Calculated properties

Task: estimate the GFN1-xTB (tight binding) result for niobium disulfide (space group R-3m, #166) (0.5 GPa).
Answer: electronic density of states near the Fermi level (within about 0.2 eV) 1.069 states/eV per atom and mean magnitude of the group velocity on the Fermi surface 2.003 10⁵ m/s

Q: What does PET-MAD-S 1.6 (machine-learned potential) give for MgScV2N (space group P4/mmm, #123)?
A: The bulk modulus is 147 GPa.

When unstrained Cu2CdGeSe4 (tetragonal stannite, I-42m) is measured, the band gap is 1.2 eV (single crystal, 300 K, optical absorption).
Q: What does PBEsol give for stannite copper cadmium germanium selenide (uniaxial strain ∥ [100]: +0.8%)?
A: The computed band gap is 0.00 eV.

Q: What does HISS give for B6P2AsSb3 (space group P3m1, #156)?
A: The electron effective mass is 0.36 m_e.